Calculated properties

formula & symmetry & case & measured & functional & remark & result \\
\hline
BaPdP & P63/mmc & - & - & MACE-MPA-0 (machine-learned potential) & - & bulk modulus 67 GPa \\
intermetallic Fe$_{4}$Co$_{2}$PdNi & P4mm, no. 99 & +1% uniaxial strain along [110] & - & PBEsol & - & lattice constant a 2.686 Å; lattice constant c 12.81 Å; density 9.096 g/cm³; mean distance to the nearest neighbour 2.448 Å; shortest distance from Co to its first shell of neighbours 2.381 Å; longest distance from Co to its first shell of neighbours 2.909 Å \\
L10 CoPt & P4/mmm & +1% uniaxial strain along [001] & unstrained CoPt (phase not stated): band gap 0 eV (metallic, no gap) & optB88-vdW & - & computed band gap 0.00 eV \\
intermetallic V$_{6}$WRu & P4/mmm, no. 123 & - & - & SevenNet-0 (machine-learned potential) & - & bulk modulus 229 GPa \\
Mo2W5 & R-3m & - & - & PBEsol & - & bulk modulus 310 GPa \\
sodium gold oxide NaAuO$_{2}$ & Cmcm, no. 63 & +1% uniaxial strain along [010] & - & AM05 & - & volume 15.6 Å³/atom \\
gold silver chloride AuAgCl$_{6}$ & P312, no. 149 & - & - & rMS-RPBEl & - & formation energy -0.03 eV/atom \\
AlGa$_{3}$PAs$_{3}$ & P3m1, no. 156 & - & - & HSE06 & - & computed smallest direct gap 1.701 eV \\
titanium tantalum cobalt silicide Ti$_{3}$TaCo$_{4}$Si$_{4}$ & Pmm2, no. 25 & on the lattice of Ti3TaCo4Al4 & - & PBEsol & - & density of states within about 0.4 eV of the Fermi level 0.946 states/eV per atom; spin polarisation near the Fermi level -7.98 %; largest spin moment on one atom 0.567 μB \\
intermetallic TiTaCo$_{3}$Ir & R3m, no. 160 & - & - & r²SCAN & - & density 12.27 g/cm³; mean distance to the nearest neighbour 2.506 Å; lattice constant a 4.677 Å; lattice constant c 12.81 Å; mean distance from the Ir site to its 6 nearest neighbours 2.527 Å \\
manganese cobalt aluminum silicide Mn$_{2}$Co$_{4}$AlSi & R$\bar{3}$m, no. 166 & - & - & r²SCAN & - & density 7.500 g/cm³; mean distance to the nearest neighbour 2.403 Å; lattice constant a 3.973 Å; lattice constant c 19.46 Å; mean distance from the Si site to its 8 nearest neighbours 2.410 Å \\
vanadium molybdenum manganese germanide VMoMnGe & F$\bar{4}$3m, no. 216 & - & - & PBEsol & not the ground state & net magnetic moment 0.17 μB/atom \\
iridium germanide IrGe$_{2}$ & Fm$\bar{3}$m, no. 225 & - & - & r²SCAN & - & bulk modulus 158 GPa \\
rubidium thallium chloride Rb$_{2}$TlCl$_{5}$ & I4mm, no. 107 & on the lattice of Cs2TlCl5 & - & B3PW91 & - & computed smallest direct gap 4.026 eV; median energy of the optical transitions 10.63 eV \\
Zn$_{4}$PbSSe$_{4}$ & I$\bar{4}$m2, no. 119 & - & - & PET-OMat-S (machine-learned potential) & - & lowest optical phonon at the zone centre (negative if imaginary) 11.17 cm⁻¹ \\
AlFe$_{2}$B$_{2}$ MAB phase & - & spins parallel & AlFe2B2 (Cmmm): ordered moment 1.19 μB (powder, for Fe, 2 K, saturation magnetization per Fe atom) & MS-B86bl & - & density of states within about 0.4 eV of the Fermi level 0.252 states/eV per atom; spin polarisation near the Fermi level 9.86 %; largest spin moment on one atom 1.492 μB \\
intermetallic Co$_{4}$CdIn$_{3}$ & P4/mmm, no. 123 & - & - & PBEsol & - & elastic constant C33 207.1 GPa; elastic constant C44 96.85 GPa; Poisson's ratio (Hill average) 0.308; longitudinal speed of sound in a polycrystal 4.920 km/s; transverse speed of sound in a polycrystal 2.589 km/s; elastic Debye temperature 354.2 K \\
intermetallic SrPd$_{5}$Ga$_{2}$ & Immm, no. 71 & -1.2% biaxial strain in the (100) plane & - & SOGGA11 & - & density of states within about 0.2 eV of the Fermi level 0.289 states/eV per atom \\
Mn$_{2}$BaPSb & I4mm, no. 107 & spins alternating (001) planes & - & r²SCAN & - & net magnetic moment 0.00 μB/atom \\
USb2 & Pnma & - & - & PBEsol & doubtful: differences from other cells or methods may come from unequal k-meshes, smearings or other settings & spin polarisation near the Fermi level 82.66 % \\
intermetallic V$_{4}$Mo$_{3}$Fe & P4/mmm, no. 123 & - & - & LAK & doubtful & computed band gap 0.00 eV \\
yttrium tungsten sulfide Y$_{6}$WS$_{12}$ & R$\bar{3}$, no. 148 & -2.4% biaxial strain in the (0001) plane, other dimensions held & - & TASK & - & hole mass (harmonic mean over directions) 0.682 m_e \\
covellite CuS & P63/mmc & - & - & LDA & - & computed band gap 0.00 eV \\
Bi$_{2}$Sr$_{5}$OTe & P4/mmm, no. 123 & at 4.5 GPa & - & r²SCAN & - & lattice constant a 4.832 Å; lattice constant c 11.76 Å; density 6.047 g/cm³; mean distance to the nearest neighbour 2.909 Å; shortest distance from Te to its first shell of neighbours 3.107 Å; longest distance from Te to its first shell of neighbours 3.417 Å \\